1. ZnN6 (zinc nitride) [No. 14], under biaxial strain of +0.5% in the (100) plane: r2SCAN+D3(BJ) longest distance from Zn to its first shell of neighbours 2.033 Å
2. Cs3InP2 [Ibam]: DFT-PBEsol volume 36.5 Å³ per atom [measured: Cs3InP2 (P-1): volume = 38.09 Å³/atom (diffraction)]